Within DFT (LDA), CuSbPCl in P3m1 is found to have an average volume per atom of 20 Å³/atom. Within DFT-PBE, Fe2CoPd in P4/mmm is found to have a density of states N(E) averaged over approximately E_F ± 0.2 eV of 0.729 states/eV per atom, an average Fermi velocity of 3.309 10⁵ m/s, a spin polarisation near the Fermi level of -60.05 % and a largest single-site spin moment (m_max) of 2.857 μ_B. Within PET-OMAD-S (machine-learned potential), α-Ga2O3 in R-3c (-1% biaxial strain in the (0001) plane) is found to have an average volume per atom of 10 Å³/atom. In experiments on unstrained Ga2O3 (C2/m), the volume is 10.44 Å³/atom (273 K, diffraction). BiSi3 in Im-3m (+2% biaxial strain in the (001) plane) was studied in WC (remark: doubtful), where its average Fermi velocity equals 8.826 10⁵ m/s. Hf3C2 in P6_3/mmc (at 3 GPa) was studied in SevenNet-0 (machine-learned potential), where its average volume per atom equals 15 Å³/atom. beta-PdCu was studied in DFT (LDA), where its average Fermi velocity equals 3.712 10⁵ m/s. A nanosheet of PbSnO2 (+1.5% uniaxial strain along a shortest lattice vector, other dimensions held) was studied in DFT-HSE06 (remark: doubtful), where its electron affinity equals 3.0 eV. Y3PbC in Pm-3m was studied in PET-MAD-S 1.6 (machine-learned potential), where its polycrystalline P-wave velocity equals 4.823 km/s, its isotropic aggregate V_S equals 2.923 km/s and its Debye temperature (elastic) equals 334.8 K. Within DFT-PBE, SnSi2CGe2 in P3m1 (remark: doubtful: it includes the strain energy of another functional's geometry) is found to have a formation energy per atom of 0.5 eV per atom. K10N3I in P-6m2 was studied in revPBE+D3(BJ) (remark: doubtful: it includes the strain energy of another functional's geometry), where its formation energy per atom equals 0.1 eV per atom. ordered In2S1.5Se1.5 in P2/m (+3% biaxial strain in the (001) plane) was studied in PW91 (remark: doubtful: the gap is so narrow that the bands may be crossed or inverted), where its calculated smallest direct gap equals 0.200 eV. Within DFT-PBE, ScLuO3 in P-3m1 is found to have a calculated smallest direct gap of 3.984 eV. CoFe2 in Cmmm (on the lattice of CoAl2) was studied in DFT (LDA), where its magnetization M equals 2.3 μ_B/atom. Within DFT-PBE, SnC in P3m1 is found to have a density of 6.417 g/cm^3, an average nearest-neighbor distance of 1.992 angstrom, a unit-cell parameter a of 3.586 angstrom, a lattice parameter c of 9.115 angstrom and a mean first-shell distance ⟨R⟩ for the Sn site of 2.225 angstrom. ordered KTa0.5Nb0.5O3 in P4/mmm (+3.6% shear strain between [100] and [001]) was studied in r2SCAN+rVV10 (remark: doubtful), where its harmonic average of the effective mass of holes over crystal directions equals 1.529 m_0. tetragonal ZnV2O4 (+2.4% uniaxial strain along [110]) was studied in DFT-PBE, where its magnetization M equals 0.0 μ_B/atom.